Simulation summary

hexagonal Ga2Y (P6/mmm) by vdW-DF2 -> volume 22.7 Å³ per atom [experiment: volume = 21.05 Å³/atom (diffraction)]
trigonal selenium by HSEsol -> volume 26.8 Å³ per atom [experiment: volume = 27.10 Å³/atom (diffraction)]
A15 triniobium aluminide by PBE -> local spin moment on Nb 0.00 μ_B
monoclinic CdK3B5O10 (P21/c) by revTPSS (remark: it relaxed far from the starting structure) -> calculated bandgap energy 4.01 eV
cubic NdN (neodymium nitride) (Fm-3m) by RPBE -> E_form -1.18 eV per atom [experiment: formation enthalpy = -73 kcal/mol (NaCl type)]
hexagonal sodium antimonide (P63/mmc) by MS2 -> cell parameter a 5.320 angstrom, c 9.462 angstrom [experiment: a = 5.366, c = 9.515 Å (hexagonal)]
C14 Mn2Hf (P63/mmc) by SCAN -> magnetic moment 0.06 μB/atom
monoclinic Hg3Se2Br2 (C2/m) by r2SCAN+D4 -> E_form -0.45 eV per atom
YbP (Fm-3m) by vdW-DF3-opt2 -> E_form -1.26 eV per atom
delta-molybdenum mononitride (P63mc) by r2SCAN+D4 -> elastic stiffness constant C33 770 GPa, elastic stiffness constant C44 262 GPa, elastic stiffness constant C66 157 GPa
Tl2Hg3Te4 (C2/c) by HSE06 -> E_form -0.29 eV per atom
EuMnO3 (Pnma) by AM05 -> local spin moment on Eu 6.25 μ_B, local spin moment on Mn 2.60 μ_B